Calculated properties

compound	symmetry	case	observed	theory	calculated band gap [eV]
Ta3NbO10	Pm	-1.2% biaxial strain in the (001) plane	-	PBE0@PBE	4.65
ordered Si0.5Ge0.5	P-3m1, No. 164	-	Si0.5Ge0.5 (alloy, amorphous): optical gap = 1.45 eV (film, hydrogenated a-Si,Ge:H, about 50 at.% Ge, glow discharge, Tauc plot)	HSE06	0.80
CaHgGeSb2	P-6m2	-	-	PBEsol	0.00
NaLaRu2O6	Amm2	+3% biaxial strain in the (001) plane, other dimensions held	-	PBE	0.00
RbMgBi	P4/nmm, No. 129	-	-	r2SCAN	0.84
ordered ZnS0.5Te0.5	P3m1, No. 156	-1.5% biaxial strain in the (11-20) plane	unstrained ZnS0.5Te0.5 (alloy): band gap = 2.36 eV	HSE06@PBE	1.06
GaAl2F9	P4/mmm	-1% uniaxial strain along [110]	-	PBEsol	4.97
wurtzite GaAs	P63mc	-	GaAs (phase not stated): band gap = 1.43 eV (E0 gap)	LDA	0.00
TiCl4	P2/c	-	-	PBE0	4.45
Rb6AuCuO2	P-6m2, No. 187	on the lattice of Cs6AuCuO2	-	r²SCAN0	2.82
ZrS2	P21/c, No. 14	+1.5% uniaxial strain along [001], other dimensions held	ZrS2 (P-3m1): band gap = 1.68 eV (n-type)	HSE06@PBE	1.56
Ni2PCl	P-4m2, No. 115	+1.6% biaxial strain in the (110) plane, other dimensions held	-	PBE	0.00
hexagonal Na3Bi	P63/mmc, No. 194	-	Na3Bi (bilayer (two triple layers), (001) oriented, P63/mmc): band gap = 0.41 eV (few layers, film, 2 layers, 5 K, scanning tunnelling spectroscopy)	HSE06	0.17
Ag9InSnBi	P3m1, No. 156	-	-	MS2	0.00
HfSSe	-	nanosheet	-	PW91	0.87
GaAlO3	R3, No. 146	+3% biaxial strain in the (0001) plane	GaAlO3 (alloy, R-3c): band gap = 6.45 eV (film, XPS energy-loss onset)	PBEsol	3.27
Rb6OBr4	R-3c	on the lattice of Cs6OBr4	-	PBE	1.50
Ga3V3N8	Pm, No. 6	-	-	PBE	0.66
Sc2Ge2Te5	P-3m1, No. 164	+1% uniaxial strain along [1-100]	-	PBEsol0	1.66
HfTa2Nb3C6	Cm	-	-	PBEsol	0.00
LuScO3	R3m, No. 160	-	-	HSE06	4.75
In3PSb2	Imm2, No. 44	+0.75% uniaxial strain along [100]	-	PBEsol	0.00
WMoSe3Te	-	sheet	-	HSE06@PBE	1.81
LiBiZr2S6	Pmm2, No. 25	-	-	LDA	1.01